orthorhombic Ba3SiO (Cmcm) / r2SCAN+rVV10 / volume per atom: 32.0 Å^3/atom
orthorhombic RbSr5Cr8P8 (Amm2) / r2SCAN+rVV10 / volume per atom: 22.3 Å^3/atom
cubic Li2Pt3B (P4_332) / DFT-r2SCAN / volume per atom: 13.0 Å^3/atom [observed: volume 12.84 Å³/atom (diffraction)]
MgAu14Ga (P4/mmm) / DFT-r2SCAN / volume per atom: 17.4 Å^3/atom
trigonal Ba4Ta2S9 (P321) / DFT-r2SCAN / volume per atom: 27.8 Å^3/atom
monoclinic LiTlBa2Mg4W2O8(PO4)4 (C2) / r2SCAN+rVV10 / volume per atom: 12.3 Å^3/atom
rhombohedral Na3Ag3As2 (R-3m) / DFT-HSE06 / volume per atom: 23.8 Å^3/atom
Y4C7 (P21/c) / r2SCAN+rVV10 / volume per atom: 14.4 Å^3/atom
rhombohedral UHfC2 (R-3m) / DFT-r2SCAN / volume per atom: 13.9 Å^3/atom
tetragonal AcAg16Ga8Al7Se32 (P-4) / HSEsol / volume per atom: 24.6 Å^3/atom
tetragonal Hf2(BO4)(AsO4) (I-4) / DFT-r2SCAN / volume per atom: 9.4 Å^3/atom
trigonal (H3O)CdCl2F (P-3m1) / r2SCAN+rVV10 / volume per atom: 13.9 Å^3/atom